We ran r²SCAN+SOC on BaAuSn (P63/mmc, #194) and found that its density of states within about 0.2 eV of the Fermi level is 0.934 states/eV per atom.
When a neutral Mg vacancy defect (20-fold site) in Mg3Ag2Al7 (R-3m, #166) (48-atom cell) is calculated with r2SCAN, the density of states within about 0.4 eV of the Fermi level is 0.329 states/eV per atom.
We ran PBEsol on neutral antisite Ge on the Co sublattice in Fe6CoGe (R-3m, #166) (32-atom cell) and found that its density of states within about 0.4 eV of the Fermi level is 0.850 states/eV per atom, its spin polarisation near the Fermi level is -19.88 % and its largest spin moment on one atom is 2.445 μB.
We ran PBEsol on the (110) surface of Y2PtAg (P4/mmm) (7.4 Å film) and found that its work function is 3.3 eV.
We ran r²SCAN+D3(BJ)-ATM on MgCdZnS3 (Cm) and found that its formation energy is -1.2 eV/atom.
We ran LDA on a neutral Ni vacancy defect in HfNiGe (F-43m, #216) (24-atom cell, from the pure elements) (remark: doubtful: it includes the strain energy of another functional's geometry) and found that its formation energy is 2.2 eV.
We ran r2SCAN on Hf3ZrTiSe10 (Cm) (remark: doubtful: it includes the strain energy of another functional's geometry) and found that its formation energy is -1.5 eV/atom.
When a neutral As interstitial in Ga8AsSb7 (Amm2) (32-atom cell) is calculated with PBEsol (remark: doubtful), the net spin moment of the cell is 0.333 μB and the largest spin moment on one atom is 0.093 μB.
We ran BEEF-vdW on Rh3NiAl4 (P4/mmm) and found that its density of states within about 0.4 eV of the Fermi level is 0.381 states/eV per atom.
When a (1 0 0) slab of ordered In0.2Ga0.8P (I-4m2, #119) (7.8 Å film) is calculated with HSE06, the electron affinity is 3.9 eV.
When Cs2CaMnF6 (Fm-3m, #225) is calculated with LDA, the largest spin moment on one atom is 4.856 μB.
We ran PBEsol on BaTa2As2O11 (R-3m, #166) and found that its theoretical widest gap near the Fermi level is 2.776 eV and its theoretical gap between filled and empty levels is 2.776 eV.
We ran PBEsol on VNi (Pnma, #62) and found that its density of states within about 0.4 eV of the Fermi level is 1.034 states/eV per atom.
When a neutral Se vacancy (site 4 of 5) in MgZn6Se5Te2 (R3m) (42-atom cell, from the pure elements) is calculated with LDA (remark: doubtful: it includes the strain energy of another functional's geometry), the formation energy is 3.8 eV.
When Cs2LiSb (Cmcm, #63) is calculated with PET-OMat-S (machine-learned potential), the volume is 45 Å³/atom.
We ran r2SCAN on the (001) surface of In2ZrCl6 (C2/m) (22.9 Å film) (remark: doubtful: the cell may not be fully relaxed) and found that its electron affinity is 4.1 eV.
We ran r2SCAN on a neutral S vacancy defect in a sheet of In2S2Se (35-atom cell) and found that its height between the outermost atoms is 6.430 Å, its mean outward shift of the defect site's first shell of neighbours is 0.370 Å and its largest shift of a host atom is 0.379 Å.
We ran HSE06 on a (1 1 0) slab of LiBi3O4At2 (Amm2, #38) (5.9 Å film) and found that its surface energy is 0.4 J/m2.
Experimentally, bulk SrAg2GeS4 (tetragonal Ag2BaGeS4 type, I-42m) has a band gap of 1.73 eV (powder, diffuse reflectance). We ran HSE06 on a (0 1 0) slab of SrAg2GeS4 (Pmn21, #31) (13.0 Å film) and found that its theoretical band gap is 2.8 eV.
When the (010) surface of Li5NBr2 (Immm) (9.0 Å film) is calculated with optB88-vdW, the electron affinity is 2.1 eV.
When Sr5Zn2 (C2/c) is calculated with SG4, the density of states within about 0.4 eV of the Fermi level is 1.181 states/eV per atom.
We ran HSE06 on Ag2Ga2STe3 (C2, #5) and found that its theoretical widest gap near the Fermi level is 1.389 eV and its theoretical gap between filled and empty levels is 1.389 eV.
When a (10-10) slab of Sc2Co3Si (P63/mmc, #194) (12.9 Å film) is calculated with LDA, the theoretical band gap is 0.0 eV.
When Bi substituting for Ca in CsCaHF2 (P4/mmm) (1 in 6) is calculated with r2SCAN, the theoretical widest gap near the Fermi level is 1.513 eV and the theoretical gap between filled and empty levels is 1.119 eV.